First-principles data

According to r2SCAN, HgSe3Te3Zn5 (Cm) has a length of lattice vector a of 15.63 Å, a b of 4.213 Å and a c lattice constant of 10.10 Å.
According to HISS, ordered PtNi2Al2.5Ga0.5 (I4mm) (two solute atoms far from each other) (remark: doubtful: it includes the strain energy of another functional's geometry) has a pair interaction energy (negative = attractive) of 0.203 eV.
According to PBEsol, a germanium substitutional on phosphorus (6-fold site) in HfP2Sr (R3m) (substituted fraction x = 1/14) has a D(E) averaged from about 0.4 eV below to about 0.4 eV above EF of 0.262 states/eV per atom.
According to optB86b-vdW, a (010)-oriented TaW3 surface (Immm) (6.7 Å thick film) has an electron work function of 4.99 eV.
According to r2SCAN, CN3Nb2Ti2 (P4mm) has a length of lattice vector a of 3.082 Å and a c lattice constant of 8.675 Å.
According to r²SCAN+SOC, TaNbMoP3 (Cm) (remark: doubtful: it includes the strain energy of another functional's geometry) has a formation energy of -0.92 eV atom⁻¹.
At the LDA level, a (10-10)-oriented Cl6GeMnTl2 surface (R-3) (8.3 Å thick film) (remark: not the ground state) shows a magnetization M of 0.50 μB per atom.
According to r2SCAN, Ga4Rh5Ta (P4/mmm) has a mean atomic volume of 13.9 Å³ per atom.
According to AM05, neutral aluminum on the gold site in AlAu2Zr3 (I4_1/amd) (supercell size: 48 atoms, reference: pure elements) (remark: doubtful: it includes the strain energy of another functional's geometry) has a defect formation enthalpy ΔHf of 0.02 eV.
In experiments on Rh3V (Pm-3m), the volume is 13.66 Å³/atom (diffraction). According to PBEsol, L12 Rh3V has a mean atomic volume of 13.2 Å³ per atom.
According to r2SCAN, AuCa2Ge4Ir3 (P-4m2) has a D(E) averaged from about 0.4 eV below to about 0.4 eV above EF of 0.528 states/eV per atom.
According to PET-OMat-S (machine-learned potential), a neutral S interstitial in W3MoS5Te3 (Pm) (24-atom cell, from the pure elements) (remark: doubtful: it includes the strain energy of another functional's geometry) has a defect formation enthalpy ΔHf of 1.64 eV.